DFT results

| Formula | Space group | System | experimental value | Theory | Remark | Atomic volume [A^3/atom] |
|---|---|---|---|---|---|---|
| Cr$_3$Mo$_3$Ge$_2$ | R32 | - | - | MS-B86bl | - | 13.4 |
| pyrochlore Bi$_2$Sn$_2$O$_7$ | - | under biaxial strain of +2% in the (110) plane | - | r2SCAN meta-GGA | - | 14.0 |
| Zn$_2$Cd$_3$S$_3$Se$_2$ | R3m | - | - | HSE06 hybrid DFT | - | 24.5 |
| TaCo | Pmma | - | - | DFT (PBEsol) | - | 13.7 |
| Sc$_4$SnAsTe$_2$ | P2/m | - | - | r2SCAN meta-GGA | - | 24.3 |
| Hg$_5$MgS$_3$Se$_3$ | P3m1 | - | - | r2SCAN meta-GGA | - | 27.3 |
| Ti2Co3NiAl10 | Amm2 | -0.8% uniaxial strain along [010] | - | DFT (PBEsol) | - | 13.4 |
| TiPtS$_4$ | P2/m | - | - | r²SCAN+D3(BJ) | - | 19.1 |
| PtCo$_8$ | I4/mmm | - | - | DFT (PBEsol) | - | 11.0 |
| TiPt$_2$CoGe$_2$ | P-6m2 | - | - | r2SCAN meta-GGA | doubtful | 14.7 |
| V$_5$OsSi$_2$ | P-4m2 | - | - | DFT (PBEsol) | - | 12.6 |
| C12H4I4O2S4 | P-1 | at 3 GPa | C12H4I4O2S4 (P-1) at ambient pressure: volume = 17.76 Å³/atom (300 K, diffraction) | rVV10 | - | 14.8 |
| Pb2CdSnTe4 | Cmmm | - | - | r2SCAN meta-GGA | - | 32.6 |
| NaIn$_4$I$_5$ | R-3m | - | - | PET-OMat-S (machine-learned potential) | - | 42.0 |
| kesterite-type Cu$_2$ZnGeTe$_4$ | - | under an applied pressure of 6 GPa | - | PBEsol+U | - | 24.2 |
| CIAs | Pmmn | - | - | rev-vdW-DF2 | - | 33.4 |
| TaPb$_2$ | Fddd | under uniaxial strain of +3% in the [010] direction | - | r2SCAN meta-GGA | - | 24.5 |
| Ag$_6$InSn | P-6m2 | - | - | r2SCAN meta-GGA | - | 18.6 |
| C$_6$H$_{10}$Br$_2$N$_2$Pt | P2$_1$/c | - | volume = 12.18 Å³/atom (190 K, diffraction) | rVV10 | - | 11.7 |
| Na$_2$InNiF$_8$ | P2/m | - | - | rev-vdW-DF2 | - | 13.4 |
| C$_2$HCl$_5$ | Pnma | - | - | r²SCAN+D3(BJ) | - | 21.2 |
| Co2In | P63/mmc | - | - | DFT (PBEsol) | - | 13.4 |
| TiW | P4$_2$/mmc | - | - | MACE-MPA-0 (machine-learned potential) | - | 16.1 |
| CS2 | P42/mnm | at 1 GPa | - | DFT-LDA | - | 20.8 |